γ-MgH2 [Pbcn] (started as Pbcn) was studied in DFT-r2SCAN (remark: without LO-TO splitting), where its ω_max(Γ) equals 1507 cm-1.
h-BN [P63/mmc] (-1.5% uniaxial strain along [1-100]) was studied in r2SCAN+rVV10 (remark: without LO-TO splitting), where its ω_max(Γ) equals 1415 cm-1. In experiments on unstrained BN (hexagonal, AA' stacking, P63/mmc), the highest zone-centre phonon is 1366 cm⁻¹ (Raman spectroscopy).
GaBr2I [P-1] (at 4 GPa) was studied in r2SCAN+D3(BJ) (remark: without LO-TO splitting), where its ω_max(Γ) equals 324 cm-1.
FeAsS [P21/c] (at 3 GPa) was studied in PET-OMAD-S (machine-learned potential) (remark: without LO-TO splitting), where its ω_max(Γ) equals 474 cm-1.
Within DFT-r2SCAN, ordered ZrHfSi0.25Ge0.75 [I4mm] (on the lattice of Zr4Ti4SiGe3) (remark: without LO-TO splitting) is found to have an ω_max(Γ) of 374 cm-1.
CsNaZnO2 [C2/c] was studied in r2SCAN+D3(BJ) (remark: without LO-TO splitting), where its ω_max(Γ) equals 517 cm-1.
Within DFT-PBEsol, SnPb3C2Ge2 [Pmm2] (+1.6% biaxial strain in the (001) plane) (remark: without LO-TO splitting) is found to have an ω_max(Γ) of 459 cm-1.
Ag2CdHfSe2Te2 [Fmm2] was studied in MACE-MPA-0 (machine-learned potential) (remark: without LO-TO splitting), where its ω_max(Γ) equals 203 cm-1.